1. rhombohedral Nb₂W₂O₁₁ (space group R3̄m), ultrathin sheet, 2 ML: HSE06+D3 EA 6.36 eV
2. Al2SbP (space group I-42d): r2SCAN formation enthalpy -0.35 eV atom⁻¹
3. tetragonal La₂IrRhB₂N₂(001) surface (space group P4̄m2), 22.5 Å slab: HSE06 (remark: doubtful) E_vac − EF 1.81 eV
4. SrGeN2 (space group P21/c), (001) surface, 10.5 Å film: HSE06 theoretical smallest direct gap 2.502 eV
5. hexagonal Ti₇Ni₃(101̄0) surface (space group P6₃mc), 13.5 Å slab: r2SCAN specific surface energy 2.05 J m-2
6. trigonal ZrRuAl (space group P31m), substitutional zinc impurity at the aluminum site (Zn_Al), sublattice concentration 1/9: HSE12 DOS near EF (about ±0.4 eV) 0.521 states/eV per atom
7. hexagonal Pt₆Pd₂Cu (space group P6̄m2), substitutional gallium impurity at the platinum site (Ga_Pt) (next to 3 Cu and 9 Pt), 4.17% Ga substitution: HSE06 (remark: doubtful) DOS near EF (about ±0.4 eV) 0.763 states/eV per atom
8. hexagonal TaNi₃ (space group P6₃/mmc): r2SCAN+rVV10 DOS near EF (about ±0.2 eV) 0.484 states/eV per atom
9. monoclinic IrPtGe₂(010) surface (space group P2₁/m), 3.7 Å slab: HSE06 (remark: doubtful: it includes the strain energy of another functional's geometry) specific surface energy 1.24 J m-2
10. triclinic LiC₂HO₂(010) surface (space group P1̄), 9.4 Å slab: r2SCAN ionization energy 6.62 eV
11. Hg4BiS2Cl5 (space group P21), Pb substituting for Hg (site 2 of 4), 1 in 8: PBEsol theoretical width of the largest electronic gap close to EF 2.049 eV, theoretical occupied-unoccupied gap 2.049 eV; vs experimental value: undoped Hg4BiS2Cl5 (P21): band gap 2.52 eV (powder, diffuse reflectance)
12. trigonal Pd₃V₂S₈ (space group P3̄m1), ultrathin sheet, 1L: r2SCAN+D3(BJ) cleaving energy 0.47 J m-2
13. rhombohedral KNbO₃: r2SCAN effective mass of electrons 0.79 mₑ
14. Y2IrNiAl (space group Imm2), (100) surface, 8.3 Å film: vdW-DF2 DOS near EF (about ±0.2 eV) 0.874 states/eV per atom
15. tetragonal Tl₂ZnSiTe₄(100) surface (space group I4̄2m), 12.5 Å slab: LDA EA 4.88 eV
16. CaAuAl (space group P-62m), (10-10) surface, 18.5 Å film: PBEsol DOS near EF (about ±0.2 eV) 0.518 states/eV per atom
17. tetragonal NiSe (space group P4₂/mnm): PBEsol cell volume per atom 18.4 Å3/atom; vs experimental value: NiSe (P63/mmc): volume 15.51 Å³/atom (diffraction)
18. Nb4VGe3 (space group I4/mcm): PET-MAD-S 1.6 (machine-learned potential) formation enthalpy -0.55 eV atom⁻¹
19. monoclinic Ca₄Cu (space group Cc), substitutional zinc impurity at the copper site (Zn_Cu), sublattice concentration 1/6: PBEsol substitutional energy -0.36 eV
20. tetragonal ZrS (space group I4₁md), substitutional titanium impurity at the zirconium site (Ti_Zr), sublattice concentration 1/18: r2SCAN substitutional energy 0.63 eV
21. hexagonal Ni₅Al(101̄0) surface (space group P6̄2m), 7.4 Å slab: HSE06 E_vac − EF 4.28 eV
22. orthorhombic CsRb₃Ir₂Cl₂Br₁₀ (space group Pmm2): r2SCAN magnetic moment per atom 0.11 Bohr magnetons per atom
23. InGa3Se3S, Si substituting for Ga (next to 1 In, 1 S and 2 Se) in a sheet, 1 in 12: PBEsol (remark: doubtful) E_vac − EF 3.98 eV
24. 2H β-GaSe, substitutional sodium impurity at the selenium site (Na_Se), sublattice concentration 1/16: rVV10 (remark: doubtful) substitutional energy 1.61 eV
25. monoclinic In₅Se₆ (space group C2/m), substitutional gallium impurity at the indium site (Ga_In) (site 2 of 3), sublattice concentration 1/15: PBEsol DOS near EF (about ±0.4 eV) 0.249 states/eV per atom
26. orthorhombic Si₂CSn(100) surface (space group Fmm2), 12.8 Å slab: vdW-DF2 EA 4.25 eV
27. Ra2TeH2 (space group I4/mmm), (101) surface, 4.2 Å film: PET-MAD-S 1.6 (machine-learned potential) specific surface energy 0.41 J m-2
28. trigonal In₆N₅As (space group P31m), neutral arsenic-on-indium antisite (As_In) (site 1 of 3), 36 atoms/cell: r2SCAN mean radial shift ⟨Δr⟩ of the defect's first neighbours (negative if inward) -0.312 angstrom, largest host-atom relaxation distance 0.314 angstrom
29. SnSSe (space group C2/c), sheet, 1 layer: mBEEF (remark: doubtful: it includes the strain energy of another functional's geometry) formation enthalpy -0.36 eV atom⁻¹
30. orthorhombic TaPtTe₅ (space group Cmcm), ultrathin sheet, 1L: r2SCAN+D3(BJ) formation enthalpy -0.29 eV atom⁻¹
31. rhombohedral HgPbO₃(112̄0) surface (space group R3̄), 8.7 Å slab: r2SCAN specific surface energy 0.79 J m-2
32. monoclinic Sc₂Zr₂N₃ (space group C2/m): SevenNet-0 (machine-learned potential) incompressibility 181 GPa